DFT results

Formula, Symmetry, measured, Functional, Average volume per atom [Å3/atom]
Li2WO4-I, -, volume = 13.61 Å³/atom (diffraction), r2SCAN+D4, 13.5
sodium vanadium oxide (NaV2O4), #15, "volume = 11.58 Å³/atom (293 K, diffraction)", HSE06+D3, 11.2
IrO2, P42/mnm, volume = 10.68 Å³/atom (diffraction), BLYP, 11.3
LaAu, Pnma, -, HSE06, 27.8
B2 IrAl, -, -, PBE0, 13.3
Nd3Te4, I-43d, volume = 29.95 Å³/atom (diffraction), r2SCANh, 31.1
ilmenite NiTiO3, -, volume = 10.11 Å³/atom (diffraction), MS2, 10.0
KOH, #14, volume = 14.04 Å³/atom (diffraction), PBE, 14.5
intermetallic Pd2ZrSn, #225, -, "PET-OMATPES (a learned potential that was trained on r2SCAN), at its own relaxed structure and not DFT's", 18.0
1T-NiTe2, P-3m1, volume = 22.94 Å³/atom (diffraction), PBE+U, 27.4
C54 TiSi2, #70, volume = 14.14 Å³/atom (diffraction), vdW-DF2, 15.1
monoclinic TlGaSe2, #15, volume = 28.00 Å³/atom (diffraction), r²SCAN, 28.6